First-principles data

* AuGa2 (Fm-3m): HSE06+D3 bulk modulus 105 GPa
* Na2O2 (P-62m), on the r2SCAN structure: AFQMC cohesive energy 3.16 eV per atom
* monoclinic Y2Mo4O15 (P21/c), structure from r2SCAN relaxation: PBE0 calculated least direct gap 5.63 eV
* monoclinic CrCl3: PBE0 lattice constant a 6.027 Å, lattice constant b 10.439 Å, lattice constant c 6.961 Å, cell angle β 105.89 degrees; vs experiment: a = 5.959, b = 10.321, c = 6.114 Å (monoclinic layered, 298 K, single crystal diffraction, on the paper's own axes)
* triclinic K2B4O7 (P-1): DFT-LDA energy of formation -2.7 eV/atom; vs experiment: K2B4O7 (phase not stated): formation enthalpy -796.9 kcal/mol (polycrystal, 298 K, solution calorimetry)
* Ca4GdO(BO3)3 (Cm): r2SCAN+rVV10 bulk modulus 111 GPa
* monoclinic CuCd(SeO3)2 (P21/c): SCAN energy of formation -1.0 eV/atom
* zircon (ZrSiO4), structure from r2SCAN relaxation: QSGW with the vertex calculated least direct gap 8.42 eV
* orthorhombic CsTbCdSe3 (Cmcm): r2SCANh (remark: 4f levels left out) calculated band gap 3.2 eV; vs experiment: band gap 2.67 eV (single crystal, (010) face)
* cubic Pd (Fm-3m): OFR2 isotropic shear modulus 50.0 GPa, isotropic Young's modulus 138 GPa, isotropic Poisson's ratio 0.382, elastic constant C11 231 GPa, elastic constant C12 177 GPa, elastic constant C13 177 GPa; vs experiment: shear modulus 44.1 GPa (polycrystal, 293 K), Young's modulus 117 GPa (cold worked), Poisson's ratio 0.375, C11 227 GPa (fcc, 300 K), C12 176.1 GPa (fcc, 0 K)
* corundum-type Mg4Nb2O9: HSE06+D3 electronic permittivity 3.64
* C15 TaV2 (Fd-3m): RPBE isotropic shear modulus 33.0 GPa, isotropic Young's modulus 93.4 GPa, isotropic Poisson's ratio 0.417, elastic constant C11 244 GPa, elastic constant C12 159 GPa, elastic constant C13 159 GPa; vs experiment: shear modulus 47.8 GPa (10 K, resonant ultrasound spectroscopy), Poisson's ratio 0.375 (300 K, resonant ultrasound spectroscopy); TaV2 (alloy, Im-3m): Young's modulus 143.8 GPa (295 K, resonant ultrasound spectroscopy)
* rock-salt HfC (Fm-3m): PET-OMATPES (a learned potential that was trained on r2SCAN), at its own relaxed structure and not DFT's volume 12 Å³/atom
* trigonal CaZn2N2 (P-3m1): HSEsol volume 12 Å³/atom
* orthorhombic Cs2AgF4 (Cmce): HSEsol net moment 0.1 μB/atom; vs experiment: saturation moment per atom 0.1143 μB (K2NiF4-type layered perovskite, powder, 5 K, field-magnetization scan)
* TlBiTe2 (R-3m): PBE0 volume 36 Å³/atom
* rutile NiF2 (P42/mnm): HSE06+D3 (remark: D3 may have made this false) lattice constant a 4.648 Å, lattice constant c 3.072 Å; vs experiment: a = 4.651, c = 3.084 Å (tetragonal)
* MnP-type RhGe: DFT (r2SCAN) volume 15 Å³/atom; vs experiment: volume 15.01 Å³/atom (diffraction)
* xenotime HoPO4: r2SCAN+D3 bulk modulus 164 GPa; vs experiment: bulk modulus 152 GPa (zircon, single crystal, 300 K, high-pressure single-crystal XRD)
* cubic LaTi2Al20 (Fd-3m): BLYP longitudinal speed of sound 6.56 km/s, transverse speed of sound 3.96 km/s, Debye temperature 495 K
* monoclinic BaGa4Se7 (Pc): HSEsol volume 26 Å³/atom; vs experiment: volume 26.01 Å³/atom (93 K, diffraction)
* chalcopyrite CdSnP2 (I-42d): DFT (PBE) volume 26 Å³/atom
* tetragonal Nb5Ge3: AM05 lattice constant a 10.107 Å, lattice constant c 5.090 Å; vs experiment: a = 10.146, c = 5.136 Å (W5Si3 type)
* chalcopyrite CuAlTe2: B3LYP energy of formation -0.6 eV/atom
* cubic Na2WO4: SCAN lattice constant a 9.029 Å; vs experiment: a = 9.13 Å (298 K, time-of-flight neutron powder diffraction)
* triclinic Cs2In2(Te4O10)(TeO3)2 (P-1): SCAN energy of formation -1.4 eV/atom
* M-type hexaferrite PbFe12O19: revPBE+D3 (remark: D3 may have made this false) spin moment of Fe 3.58 μB, spin moment of O 0.40 μB
* tetragonal CoTa2O6 (P42/mnm): DFT (r2SCAN) spin moment of Co 2.57 μB
* cubic Ag2MoO4 (Fd-3m): r2SCAN+D4 lattice constant a 9.257 Å; vs experiment: a = 9.28 Å (H1_1 (spinel type), diffraction)
* diamond cubic Si (Fd-3m): DFT-LDA TO phonon at Γ 514 cm⁻¹, LO phonon at Γ 514 cm⁻¹; vs experiment: zone-centre TO phonon 521 cm⁻¹ (diamond, single crystal, unstressed, Raman), zone-centre LO phonon 15.53 THz, or 518 cm⁻¹ (diamond)
* beta-Ga2O3: DFT (r2SCAN) electronic permittivity 3.77; vs experiment: electronic permittivity 3.53 (β)
* millerite (NiS) (R3m): DFT (r2SCAN) cohesive energy 4.24 eV per atom; vs experiment: cohesive energy 4.12 eV per atom (millerite)